DFT results

Pb7MgS8 (C2/m, monoclinic) by r²SCAN -> formation energy from the elements -0.77 eV atom⁻¹
ZnBeGe2As4 (I-4, tetragonal), (100) facet, 8.3 Å thick by HSE06 -> surface formation energy 1.02 J m-2
ZnPd6W (P4/mmm, tetragonal), V_Pd⁰ (next to 8 Pd, 2 W and 2 Zn), 32-atom supercell by HSE06 -> average DOS within approximately ±0.4 eV of the Fermi level 0.317 states/eV per atom
AuZr3N (Pm-3m, cubic) by PBEsol -> volume 17.2 A^3/atom
Pb3Sn3Se2Te4 (C2/m) by r2SCAN+rVV10+SOC (remark: doubtful: it includes the strain energy of another functional's geometry) -> formation energy from the elements -0.38 eV atom⁻¹
Hg2CdS2Se (C2, monoclinic), V_S⁰, 24-atom supercell by HSE06+D3(BJ) -> theoretical largest energy gap near the Fermi level 1.846 eV, theoretical energy gap between occupied and unoccupied states 1.846 eV
Sb4Te3 (R-3m), Mn substituting for Sb (6-fold site), 1 in 28 by PBEsol -> ΔE_sub 0.32 eV
Ba2MgZnGe2 (C2/m) by HSE06 (remark: doubtful: it includes the strain energy of another functional's geometry) -> mixing energy relative to BaZnGe and BaMgGe in the P63/mmc structure 11.09 meV atom⁻¹
ZnCd4STe4 (R3m, rhombohedral) by HSE06 -> theoretical electronic band gap 1.16 eV
Mn3Co4Pt (P-4m2), Ru substituting for Co (site 2 of 3), 1 in 16 by r²SCAN (remark: doubtful) -> highest spin moment of any atom 3.937 μB
NbMoSi (Pnma), (001) surface, 4.0 Å film by PBEsol -> average DOS within approximately ±0.2 eV of the Fermi level 1.022 states/eV per atom
wurtzite BeO (P63mc), Ru substituting for Be, 12.5% Ru by DD-r2SCANH (remark: doubtful) -> theoretical largest energy gap near the Fermi level 5.520 eV [measured: undoped BeO (wurtzite, P63mc): band gap 10.6 eV]
AlNiCoTa (F-43m, cubic) by r²SCAN -> formation energy from the elements -0.39 eV atom⁻¹
TiSrP2O8 (C2/c, monoclinic), Cl_O (site 4 of 4), with 6.25% chlorine by B3LYP -> net spin magnetic moment per cell 1 μB, highest spin moment of any atom 0.771 μB
Cu5Au (P-62m, hexagonal), (10-10) facet, 15.6 Å thick by HSEsol -> theoretical electronic band gap 0.00 eV
Al4Cu2Co (C2/m, monoclinic), (001) facet, 8.0 Å thick by PBEsol -> electron work function 4.02 eV